Simulation summary

[HSEsol] ScNbPt2Sn2(100) (Pmn2_1, orthorhombic), 4.4 Å film: theoretical smallest direct gap = 0.420 eV
[HSE] Pb2SnSTe2 (P3m1, trigonal): theoretical smallest direct gap = 0.798 eV
[r²SCAN] Hg3Zn2SeTe4(010) (Imm2, orthorhombic), 8.9 Å film: theoretical smallest direct gap = 1.029 eV
[HSEsol] ordered Rb0.5K0.5Au (Amm2, orthorhombic): theoretical smallest direct gap = 0.241 eV
[vdW-DF2] CsRhSe2 (P-3m1), (11-20) surface, 11.6 Å film: theoretical smallest direct gap = 0.335 eV
[GW (G0W0@PBEsol)] InSbSe3 (Cmc2_1, orthorhombic): theoretical smallest direct gap = 1.389 eV [measured: InSbSe3 (Pnma): band gap = 0.92 eV (optical measurement)]
[r²SCAN+D3(BJ)] ZnGaAsS (R3m, rhombohedral): theoretical smallest direct gap = 1.563 eV
[HSE] ScIn4N5 (I4/m), (100) surface, 3.6 Å film (remark: doubtful): theoretical smallest direct gap = 0.645 eV